First-principles data

| formula | symmetry | system | theory | remark | result | experiment |
|---|---|---|---|---|---|---|
| O3SrZr | Imma | -1.6% (001) biaxial strain | rigid-ion Morse (force field) | - | V/N 13.8 Å3/atom | unstrained O3SrZr (Pnma): volume 13.79 Å³/atom (diffraction) |
| Cr3TaCN3 | P3m1 | - | r²SCAN | - | lowest zone-centre optic mode frequency (negative when imaginary) 146.5 cm-1 | - |
| ZnSbAsO | P4/nmm | - | PBEsol | - | computed band-gap energy 0.00 eV | - |
| TiAl3-type Ga3Ta | - | - | PBEsol | - | density ρ 10.52 g/cc; nearest-neighbor distance averaged over all atoms 2.671 angstrom; lattice parameter a 3.777 angstrom; lattice parameter c 8.636 angstrom; ⟨d⟩ from the Ga site to its 12 NNs 2.802 angstrom | a = 3.796, c = 8.704 Å (D022) |
| As2Co2La | I4/mmm | +1.5% (001) biaxial strain | PBEsol | - | density of states at the Fermi level 0.448 states/eV per atom; spin polarisation of the electronic states near the Fermi level -0.65 %; largest local spin magnetic moment μ_spin 0.824 Bohr magnetons; E_strained − E_unstrained 3.833 meV/atom; mean biaxial stress (tension positive) 2.755 GPa | - |
| Al5Ni | C2/m | - | EAM (force field) | - | V/N 14.6 Å3/atom | - |
| FeCoNi2 | Pmm2 | -2.4% biaxial strain in the (100) plane | MACE-MPA-0 (machine-learned potential) | - | V/N 11.0 Å3/atom | - |
| Al5Mg2 | I4/mmm | in the unit cell of In2Al5 | PBEsol | - | nearest-neighbor distance averaged over all atoms 2.923 angstrom; ⟨d⟩ from the Mg site to its 12 NNs 3.059 angstrom | - |
| chalcopyrite AgGaTe2 | - | - | PBEsol | - | elastic modulus C33 61.93 GPa; elastic modulus C44 24.63 GPa; isotropic Poisson ratio (VRH) 0.335; speed of sound (longitudinal, polycrystalline) 3.492 km/s; polycrystalline transverse sound velocity 1.741 km/s; elastic Debye temperature θD 187.5 K | longitudinal speed of sound 2.99 km/s, Debye temperature 212 K (chalcopyrite) |
| Ge3O8Sn5 | Imm2 | - | HSE06@PBE | - | computed band-gap energy 0.78 eV | - |
| CoFePd | P3m1 | - | EAM (force field) | - | bulk modulus B 165 GPa | - |
| BiSbS3 | - | sheet, -1.5% uniaxial strain in its plane, at right angles to a shortest lattice vector | LDA | doubtful | EA 5.19 eV | - |
| Mo2NbTi | Imm2 | +2.4% (001) biaxial strain | r²SCAN | - | DOS near EF (about ±0.2 eV) 0.904 states/eV per atom | - |
| Y3NbO7 | Cmmm | at 20 GPa | r²SCAN | doubtful | electron band mass 0.93 m₀ | - |
| AlAs4Ga3 | Amm2 | at 8 GPa | PBE | - | lowest zone-centre optic mode frequency (negative when imaginary) 47.19 cm-1 | - |
| GeO6Ti2Zn | R3 | -1% (0001) biaxial strain | PBE | - | directional harmonic mean hole mass ⟨1/mh*⟩⁻¹ 4.412 m₀; E_strained − E_unstrained 1.793 meV/atom; mean biaxial stress (tension positive) -2.542 GPa | - |
| O4Sn3Zn | C2/m | - | rev-vdW-DF2 | - | V/N 17.1 Å3/atom | - |
| C6Cs2IrLiN6 | Fm-3m | +3.6% (001) biaxial strain, out-of-plane dimension fixed | PBEsol | - | nearest-neighbor distance averaged over all atoms 1.625 angstrom; minimum distance from C to its nearest neighbors 1.173 angstrom; longest C–X distance (X = first-shell neighbor) 1.175 angstrom | - |
| Se6Sn2Zr | - | sheet | PBEsol | - | EA 5.60 eV | - |
| NbRe2 | I4/mmm | - | LDA | - | DOS near EF (about ±0.2 eV) 0.811 states/eV per atom | - |
| B3Ir5NiZn6 | Cmcm | - | PBE | - | largest local spin magnetic moment μ_spin 0.000 Bohr magnetons | - |
| MoS4Zr | - | sheet, in the unit cell of MoReS4 | PBE | - | E_vac − EF 5.92 eV | - |
| Al2AsGa2Sb3 | Amm2 | - | HSE06@PBE | - | computed band-gap energy 0.83 eV | - |
| MoNbP4Ta2 | P3m1 | - | WC | - | V/N 15.3 Å3/atom | - |